First-principles data

formula  symmetry  case  theory  mean atomic volume [Å³/atom]  expt.
Cu$_{2}$In$_{2}$SnSb  R3m  -  r2SCAN+rVV10  21.4  -
Pd7Ag4  C2/m  -  EAM (force field)  15.5  -
ordered In$_{0.8}$Ga$_{0.2}$As$_{0.2}$Sb$_{0.8}$  Imm2  (001) biaxial strain, ε = +0.8%  PET-OMat-S (machine-learned potential)  34.0  -
HfSn$_{4}$Se$_{10}$  P$\bar{3}$m1  (0001) biaxial strain, ε = +1%  rev-vdW-DF2  26.3  -
graphite (C)  P63/mmc  -  r2SCAN+rVV10  8.7  volume = 8.82 Å³/atom (diffraction)
LaLu5IrS2  Amm2  -  GGA-PBEsol  22.1  -
Lu$_{2}$NO  R$\bar{3}$m  -  r²SCAN  13.1  -
A15 Cr$_{3}$Ir  -  -  GGA-PBEsol  12.1  volume = 12.85 Å³/atom (diffraction)
stannite Cu2HgSiTe4  I-42m  at 1 GPa  r²SCAN  27.5  -
CaNbS$_{3}$  Pm$\bar{3}$m  -  LDA+SOC  21.5  -
CsLaS$_{2}$  R$\bar{3}$m  (11$\bar{2}$0) biaxial strain, ε = +1.6%  PET-OMat-S (machine-learned potential)  33.8  -
MgVF$_{6}$  C2/m  C2/m-ordered, unlike-pair fraction 100%  MACE-MPA-0 (machine-learned potential)  14.9  -